Calculated properties

crystal & symmetry & system & theory & remark & result & experiment \\
\hline
Ta2Al & - & (101)-oriented slab, approx. thickness 10 Å, B instead of the outermost Al & v2-sregTM & - & work function Φ 3.7 eV & - \\
Y2PtAs2 & P63mc, #186 & - & DFT-PBEsol & - & ΔHf -1.4 eV per atom & - \\
BaMg2P2 & I4/mmm, #139 & silicon on the phosphorus site (SiP), sublattice concentration 1/18 & WC & doubtful: it includes the strain energy of another functional's geometry & substitutional energy 2.3 eV & - \\
Pt3Zn2 & P4/mmm & (110) surface, 6.0 Å film & BEEF-vdW & doubtful: it includes the strain energy of another functional's geometry & surface energy 1.5 J/m2 & - \\
BaPb3Se4 & P4/mmm, #123 & - & SevenNet-0 (machine-learned potential) & - & volume 32 Å³ per atom & - \\
CaPb2Te3(010) slab & Immm, #71 & 6.4 Å thick film & DFT-PBEsol & - & surface energy 0.2 J/m2 & - \\
CoSBr & C2/m, #12 & - & DFT (LDA) & doubtful: it includes the strain energy of another functional's geometry & ΔHf -0.6 eV per atom & - \\
Bi3Te4 & - & sheet & r²SCAN+D4 & - & work function Φ 4.4 eV & - \\
Y4AsTe3(100) slab & I4/mmm, #139 & 9.0 Å thick film & DFT-HSE06 & doubtful: it includes the strain energy of another functional's geometry & surface energy 0.4 J/m2 & - \\
Nb4Mo3Cr(110) slab & P4/mmm, #123 & 9.0 Å thick film & DFT-r2SCAN & - & work function Φ 4.5 eV & - \\
Sr3SiO5 & P4/ncc & - & r²SCAN+D3(BJ)-ATM & - & ΔHf -3.3 eV per atom & - \\
SrMg2Ag2Sn2(10-10) slab & R-3m, #166 & 5.4 Å thick film & DFT-r2SCAN & - & theoretical E_gap 0.0 eV & - \\
Ca2Au6Sb & P-3m1 & (10-10) surface, 22.0 Å film & r²SCAN+rVV10 & - & DOS within ~0.2 eV of EF 0.313 states/eV per atom & - \\
CaBi2O4 & C2/m, #12 & - & WC & doubtful: it includes the strain energy of another functional's geometry & ΔHf -1.7 eV per atom & - \\
NaGdSe2(11-20) slab & R-3m, #166 & 6.2 Å thick film & MACE-MPA-0 (machine-learned potential) & - & surface energy 0.8 J/m2 & - \\
ordered PbSe0.4Te0.6(100) slab & I4/mmm, #139 & 4.5 Å thick film & HSE12 & - & theoretical E_gap 2.0 eV & - \\
CsCl-type CoAl & - & indium on the aluminum site (InAl), sublattice concentration 1/16 & DFT-PBEsol & - & DOS within ~0.4 eV of EF 0.523 states/eV per atom & - \\
Cs2RbI3Br6 & C2/m, #12 & - & PBEsol+D3(BJ) & - & electron effective mass 0.72 m0 & - \\
BaCoO3(100) slab & Cmcm, #63 & 11.4 Å thick film & vdW-DF-C09 & - & net spin moment 0.4 μB/atom & - \\
La2AuGe & - & (110) film, about 10 Å thick (on the ordered crystal's own axes), with Y for the outermost La & DFT-PBEsol & - & DOS within ~0.2 eV of EF 1.029 states/eV per atom & - \\
Ti4NiZn(110) slab & P4/mmm, #123 & 8.4 Å thick film & DFT-PBEsol & - & surface energy 2.1 J/m2 & - \\
Pt2GeSi2(100) slab & P21/m, #11 & 11.9 Å thick film & rev-vdW-DF2 & - & DOS within ~0.2 eV of EF 0.420 states/eV per atom & - \\
Ti3AsSe3(0001) slab & P63/m, #176 & 5.3 Å thick film & PET-OMat-S (machine-learned potential) & - & surface energy 0.8 J/m2 & - \\
Au4Ag3Sn2 & C2/m, #12 & - & DFT-PBEsol & - & a-axis lattice constant 9.003 Å; lattice constant b 4.255 Å; unit-cell parameter c 8.803 Å; crystallographic density Dx 13.68 g/cm³; average nearest-neighbor distance ⟨dNN⟩ 2.880 Å; angle between the a and c axes of the conventional cell 103.7 deg & - \\
ordered Ga0.4Al0.6N & I4/mmm, #139 & zinc on the aluminum site (ZnAl) (site 1 of 2), sublattice concentration 1/15 & TASK & doubtful: the moment doesn't fit the electron count, so bands are partly filled on this k-mesh & total spin magnetic moment of the cell 0.698 Bohr magnetons; largest atomic spin magnetic moment 0.052 Bohr magnetons & - \\
Co5BSi2 & I4/mcm & (101) surface, 9.6 Å film & DFT-PBEsol & - & surface energy 2.3 J/m2 & - \\
beta-Zn2V2O7 & C2/m, #12 & - & DFT-r2SCAN & - & a-axis lattice constant 6.481 Å; lattice constant b 8.504 Å; unit-cell parameter c 4.988 Å; crystallographic density Dx 4.298 g/cm³; average nearest-neighbor distance ⟨dNN⟩ 1.769 Å; mean bond length at the Zn site for 6-fold coordination 2.120 Å & - \\
AuRhO2 & P63/mmc, #194 & neutral oxygen interstitial (O_i), 32-site supercell, all Δμ = 0 relative to the elemental phases & DFT (LDA) & doubtful: it includes the strain energy of another functional's geometry & defect formation energy 0.4 eV & - \\
SrCaPI & R3m & Y substituting for Ca, 1 in 7 & DFT-PBEsol & - & theoretical largest eigenvalue gap in the neighborhood of the Fermi level 1.350 eV; theoretical E_gap (HOMO-LUMO) 0.000 eV & - \\
Cr3Mn3O8 & C2/m & - & DFT-PBEsol & not the ground state; doubtful: the moment doesn't fit the electron count, so bands are partly filled on this k-mesh & largest atomic spin magnetic moment 3.983 Bohr magnetons & - \\
Cd3Zn2Te5 & I-4m2 & (100) surface, 8.9 Å film & HISS & - & theoretical E_gap 2.6 eV & Zn0.40Cd0.60Te (alloy, F-43m): band gap 1.84 eV (film, 4.5 K, exciton photoluminescence plus binding energy) \\
Ru2IrSi3 & P4/mmm & (101) surface, 5.6 Å film & DFT-r2SCAN & - & work function Φ 4.5 eV & - \\